C6H8N2O2 [#14], at p = 4 GPa by r2SCAN+D3(BJ) -> calculated Eg 2.17 eV
intermetallic Mg7Sn [#187] by HSE06 (remark: doubtful: the k-mesh, or the interpolation on it, may be too coarse) -> density of states within about 0.2 eV of the Fermi energy 0.358 states/eV per atom
AgGaO2 [Pna21], +0.5% biaxial strain in the (100) plane by r2SCAN -> unit-cell edge length a 5.480 Å, b lattice parameter 7.212 Å, cell length c 5.554 Å, mass per unit volume 6.342 g/cm3, average nearest-neighbor distance ⟨dNN⟩ 1.966 Å, shortest center-to-vertex distance in the Ga coordination polyhedron 1.845 Å [experiment: AgGaO2 (Pna21): a = 5.562, b = 7.147, c = 5.469 Å (synchrotron powder XRD, on the paper's own axes)]
ordered Hf0.75Zr0.25O2 [#121], under biaxial strain of +2% in the (001) plane by HSE06@PBE -> calculated direct gap Eg,dir 6.132 eV
Hf2VS2Se4 [#164], uniaxial ε_[0001] = +1.6%, ε⊥ = 0 by v2-sregTM -> density of states within about 0.2 eV of the Fermi energy 0.233 states/eV per atom, spin polarization P close to the Fermi level 80.88 %, largest atomic spin magnetic moment 1.267 μB
intermetallic Sr2Au6In [#225] by vdW-DF-cx (remark: doubtful: it includes the strain energy of another functional's geometry) -> ΔEf -0.49 eV per atom
MgGeO3 [#11] by LDA -> calculated direct gap Eg,dir 3.456 eV [experiment: MgGeO3 (Pbca): optical gap = 5.68 eV (polycrystal, 295 K, diffuse reflectance)]
LiLa2FeO6 [R-3], +0.75% uniaxial strain along [0001] by SevenNet-0 (machine-learned potential) (remark: not the ground state) -> strain energy per atom 0.223 meV atom⁻¹, uniaxial stress (tension positive) 0.796 GPa